DFT results

Task: estimate the r2SCAN result for Be₂C (Fm3̄m, no. 225).
Answer: average volume per atom 6.7 Å^3/atom
When it is measured, the volume is 6.77 Å³/atom (diffraction).

Q: What does PBE0 give for CsPbLaF₆ (I4mm, no. 107)?
A: The average volume per atom is 19.4 Å^3/atom.

Task: estimate the r2SCAN+rVV10 result for Cu₂AlS₃ (Cc, no. 9).
Answer: average volume per atom 17.9 Å^3/atom

Task: estimate the r2SCAN result for Mn₃P (I4̄, no. 82).
Answer: average volume per atom 13.1 Å^3/atom
Experiment gives Mn3P (I-4) a volume of 12.13 Å³/atom (diffraction).

Task: estimate the r2SCAN+U result for LiCrGe₂O₆ (C2/c, no. 15).
Answer: average volume per atom 11.2 Å^3/atom
In experiments on LiCrGe2O6 (P21/c), the volume is 10.79 Å³/atom (295 K, diffraction).

Task: estimate the HSE06 result for Cu₂MgSnSe₄ (I4̄2m, no. 121).
Answer: average volume per atom 24.3 Å^3/atom

Q: What does r2SCAN+rVV10 give for TlAsO2 (Pca21)?
A: The average volume per atom is 18.4 Å^3/atom.

Task: estimate the r2SCAN+U result for LaMoO₃ (Pnma, no. 62).
Answer: average volume per atom 13.5 Å^3/atom

Q: What does r2SCAN+rVV10 give for perovskite PrScO₃?
A: The average volume per atom is 13.0 Å^3/atom.
When it is measured, the volume is 13.01 Å³/atom (298 K, diffraction).

Q: What does r2SCAN give for Sr₂LaBiO₆ (P2₁/c, no. 14)?
A: The average volume per atom is 15.9 Å^3/atom.

Q: What does r2SCAN give for ω-RhCu₂Al₇?
A: The average volume per atom is 15.0 Å^3/atom.

Task: estimate the r2SCAN result for Ba₂Mg(BO₃)₂ (R3̄m, no. 166).
Answer: average volume per atom 12.4 Å^3/atom
Experimentally, it has a volume of 12.38 Å³/atom (diffraction).

Task: estimate the r2SCAN result for Ca₂IrO₃ (Immm, no. 71).
Answer: average volume per atom 13.1 Å^3/atom

Q: What does r2SCAN give for Yb2ZnSe4 (Fd-3m)?
A: The average volume per atom is 26.1 Å^3/atom.

Q: What does r2SCAN give for In₂Ta₃S₆ (P6̄2m, no. 189)?
A: The average volume per atom is 21.1 Å^3/atom.

Q: What does r2SCAN give for monoclinic Li₂SnO₃?
A: The average volume per atom is 9.9 Å^3/atom.

Task: estimate the r2SCAN result for delta′-SrSiO₃ (P2₁/c, no. 14).
Answer: average volume per atom 13.7 Å^3/atom
Measurements on SrSiO3 (C2/c) find a volume of 14.92 Å³/atom (293 K, diffraction).

Q: What does HSE06 give for Hf₃ZrO₈ (I4̄2m, no. 121)?
A: The average volume per atom is 11.1 Å^3/atom.

Task: estimate the r2SCAN+U result for TbNi(SO₄)(OH)₃ (Pnma, no. 62).
Answer: average volume per atom 10.0 Å^3/atom
Experiment gives it a volume of 10.14 Å³/atom (223 K, diffraction).

Task: estimate the r2SCAN result for Y₃GaO (Cmcm, no. 63).
Answer: average volume per atom 21.1 Å^3/atom

Task: estimate the r2SCAN result for LaPt₂B₂C (I4/mmm, no. 139).
Answer: average volume per atom 13.5 Å^3/atom

Q: What does r2SCAN give for Y₂CuAl₃ (Cm, no. 8)?
A: The average volume per atom is 20.3 Å^3/atom.

Task: estimate the r2SCAN result for LaHf2Ir2 (I4/mmm).
Answer: average volume per atom 22.4 Å^3/atom

Task: estimate the r2SCAN result for hexagonal Sc₃In.
Answer: average volume per atom 23.1 Å^3/atom
In experiments on it, the volume is 23.13 Å³/atom (diffraction).

Q: What does HSE06+D3 give for Sn2Se3 (Pnma)?
A: The average volume per atom is 25.1 Å^3/atom.

Q: What does r2SCAN+rVV10 give for SiTeS (C2/m)?
A: The average volume per atom is 29.9 Å^3/atom.

Q: What does r2SCAN+rVV10 give for NbMo₅ (Cmmm, no. 65)?
A: The average volume per atom is 15.9 Å^3/atom.

Task: estimate the r2SCAN result for Ni₅B₂ (C2/c, no. 15).
Answer: average volume per atom 9.1 Å^3/atom

Task: estimate the r2SCAN result for HfNb₂P (Cmcm, no. 63).
Answer: average volume per atom 17.4 Å^3/atom

Task: estimate the r2SCAN result for NaInW₂O₈ (P2/c, no. 13).
Answer: average volume per atom 12.3 Å^3/atom
When NaInW2O8 (P2/c) is measured, the volume is 12.27 Å³/atom (diffraction).

Q: What does r2SCAN+U give for GdCu₆O₈Cl (Fm3̄m, no. 225)?
A: The average volume per atom is 12.3 Å^3/atom.

Q: What does r2SCAN+rVV10 give for BeCdPb₂As₄ (I4̄2m, no. 121)?
A: The average volume per atom is 26.1 Å^3/atom.